Q: What does HISS give for tetragonal Ba2IrHgN (barium iridium mercury nitride) (P4/mmm, tetragonal)?
A: The lowest optical phonon at the zone centre (negative if imaginary) is 26.73 cm⁻¹.

Q: What does HSE give for Rb2CdGeTe4 (I-42m)?
A: The theoretical band gap is 1.5 eV.

Q: What does HISS give for tetragonal CHN (under 2 GPa pressure)?
A: The theoretical band gap is 8.7 eV.

Experimentally, SnSe2 (P-3m1) has a volume of 25.74 Å³/atom (diffraction).
Task: estimate the r2SCAN+rVV10 result for SnSe2 (I4/mcm).
Answer: volume 25 Å³ per atom

Task: estimate the MS-PBEl result for C7H4I2Se (P21/m) (remark: doubtful).
Answer: electron effective mass 1.64 electron masses

Task: estimate the HSE result for VMoSiGe3 (Cm) (remark: doubtful: it includes the strain energy of another functional's geometry).
Answer: formation energy -0.2 eV per atom

Q: What does PBEsol+DMFT give for D023 Pd3Mn?
A: The largest lasting moment of a d shell in the paramagnet is 4.118 μB and the largest instantaneous moment of a d shell is 4.195 μB.

Task: estimate the PET-OMat-S (machine-learned potential) result for Ti4InAs3 (P63/mmc).
Answer: volume 19 Å³ per atom

Task: estimate the PET-OMat-S (machine-learned potential) result for Ta7Co (Im-3m).
Answer: volume 17 Å³ per atom

Q: What does GGA-PBEsol give for tetragonal Ru-Au compound Ru5Au (P4/mmm, tetragonal)?
A: The elastic constant C33 is 412.9 GPa, the elastic constant C44 is 163.9 GPa, the Poisson's ratio (Hill average) is 0.283, the longitudinal speed of sound in a polycrystal is 5.942 km/s, the transverse speed of sound in a polycrystal is 3.271 km/s and the elastic Debye temperature is 450.6 K.

Q: What does MACE-MPA-0 (machine-learned potential) give for a sheet of Sn2HfS6 (on the lattice of Sn2PtS6) (remark: without LO-TO splitting)?
A: The highest zone-center phonon is 316 cm⁻¹.

Task: estimate the r2SCAN+SOC result for orthorhombic Pd-Pt-In compound Pd2Pt6In (Imm2, orthorhombic) ((100)-plane biaxial strain: +2.25%).
Answer: density of states within about 0.2 eV of the Fermi level 0.940 states/eV per atom

Task: estimate the GGA-PBEsol result for orthorhombic Ni5Si (nickel silicide) (Pmmn, orthorhombic) (spin-paired calculation).
Answer: volume 10 Å³ per atom

Task: estimate the r2SCANh result for Rb2VSeCl5 (I4mm).
Answer: theoretical band gap 1.7 eV

Q: What does GGA-PBEsol give for monoclinic KCsNH5 (Cm, monoclinic) (remark: doubtful)?
A: The hole mass (harmonic mean over directions) is 6.284 m_e.

Task: estimate the HISS result for orthorhombic Fe-Pd-Au compound FePd4Au (Pmmm, orthorhombic) (moments alternating up-down-up-down).
Answer: largest spin moment on one atom 3.674 μB and energy relative to the parallel start 79.41 meV per Fe atom

Task: estimate the r²SCAN result for tetragonal Bi2Sc4SeS (I-4m2, tetragonal) (same cell size and shape as In4Bi2SeS).
Answer: density of states within about 0.2 eV of the Fermi level 0.661 states/eV per atom

Task: estimate the r²SCAN result for monoclinic Ni-Ag compound Ni7Ag4 (C2/m, monoclinic).
Answer: density of states within about 0.4 eV of the Fermi level 1.002 states/eV per atom, spin polarisation near the Fermi level -66.41 % and largest spin moment on one atom 0.698 μB

Task: estimate the HSE result for trigonal TaSn2Sc3Ca3O14 (P321, trigonal) (under 12 GPa pressure).
Answer: theoretical band gap 4.9 eV

Task: estimate the PET-OMat-S (machine-learned potential) result for LaIrSiP (P4/nmm).
Answer: bulk modulus 106 GPa

Q: What does GGA-PBEsol give for cubic W-Mo compound WMo15 (Pm-3m, cubic)?
A: The bulk modulus is 284 GPa.

Task: estimate the HSE result for trigonal Pb2FeC6P6 (P-3, trigonal).
Answer: theoretical smallest direct gap 1.792 eV

Task: estimate the HISS result for triclinic C22H8S6 (P-1, triclinic) (remark: doubtful).
Answer: electron effective mass 2.97 electron masses

Task: estimate the HSE06+D3(BJ) result for trigonal V2NbSe4Te2 (P3m1, trigonal) (ferromagnetic configuration).
Answer: magnetic moment 0.3 μB per atom